Computed values

formula	space group	case	method	remark	result	observed
VOCl	Pmmn	at a (001) biaxial strain of +1.5%	LDA+U	-	largest spin moment on one atom 1.568 μB	VOCl (Pmmn): ordered moment = 1.3 μB (for V, roughly, at 2 K, by neutron diffraction, on a powder)
BiSbSeTe2	-	Si_Sb defect in a sheet, 1 in every 4 substituted	HSE06	-	largest spin moment on one atom 0.159 μB	-
SnSiO4	P-421m	neutral Si vacancy, 24-atom cell	PBE	-	largest spin moment on one atom 0.515 μB	-
Zn2Mn3O8	P63mc	-	PBE+U	-	largest spin moment on one atom 3.129 μB	-
rhombohedral CrCl3	-	2D sheet, 2-layer	r2SCAN	-	largest spin moment on one atom 2.776 μB	-
Na2NiTiO4	P2/m	Ni_Na^{×} defect (site 2 of 2), periodic cell with 32 atoms	vdW-DF-C09	doubtful: the cell's symmetry or starting geometry may have kept it from a lower structure	largest spin moment on one atom 1.507 μB	-
Fe4TeSeO12	Cmmm	-	HSEsol	-	largest spin moment on one atom 0.889 μB	-
Sn3SSe5	-	Bi substituting for Se (site 3 of 5) in a sheet, 1 in 15	PBEsol	-	largest spin moment on one atom 0.162 μB	-
Na4RuIrO6	C2	-	PBE	-	largest spin moment on one atom 1.537 μB; energy of mixing from Na2IrO3 and Na2RuO3 in the C2/m structure -10.62 meV/atom	-
CrF3	R-3c	-	mBJ	-	largest spin moment on one atom 2.766 μB	ordered moment = 3 μB (for Cr, 4.2 K)
ReAg2Cl6	R-3	sheet, 1 layer	rev-vdW-DF2	-	largest spin moment on one atom 2.291 μB	-
CoC2N2S2	C2/m	2D sheet, 3-layer	LDA	-	largest spin moment on one atom 0.771 μB	-
Zn2SiO4	I-42d	Ga_Si defect, 1 in every 4 substituted	LDA	-	largest spin moment on one atom 0.138 μB	-
FeBr3	R-3	under -2.4% of biaxial strain in the (0001) plane	r2SCAN+rVV10	-	largest spin moment on one atom 3.883 μB	unstrained FeBr3 (R-3): ordered moment = 4.9 μB (single crystal, for Fe, 4.8 K, single-crystal neutron diffraction)
Cu2FeGeS4	Fmm2	-	PBE	-	largest spin moment on one atom 3.010 μB	Cu2FeGeS4 (I-42m): ordered moment = 3.5 μB (for Fe, 4.2 K, powder neutron diffraction)
CuCrS2	R3m	(11-20) surface, d_slab = 6.9 Å	PBE+U	-	largest spin moment on one atom 3.425 μB	-
2H-BaMnO3	P6_3/mmc	-	PBEsol	doubtful	largest spin moment on one atom 2.393 μB	ordered moment = 1.31 μB (for Mn, 1.7 K, neutron powder diffraction)
Hg6Se5Te	P3m1	V_Hg^{×} defect (site 5 of 6), periodic cell with 36 atoms	PBE+D3(BJ)	-	largest spin moment on one atom 0.000 μB	-
Ru4CoNiAl6	Cmmm	-	r2SCAN	-	largest spin moment on one atom 0.847 μB	-
Mg2SnZn3S3Se3	P31m	As_Se defect, 1 in every 9 substituted	HSE06	-	largest spin moment on one atom 0.187 μB	-
FeNbO4	F222	-	PBEsol+U	-	largest spin moment on one atom 4.064 μB	-
TiBiRu2O6	R3	-	PBEsol	-	largest spin moment on one atom 0.465 μB	-
MnZrO3	R-3	-	optB86b-vdW	-	largest spin moment on one atom 4.380 μB	-
ZnCuAl4O8	F-43m	-	PBEsol	-	largest spin moment on one atom 0.606 μB; energy of mixing from CuAl2O4 and ZnAl2O4 in the I41/amd structure 2.529 meV/atom	-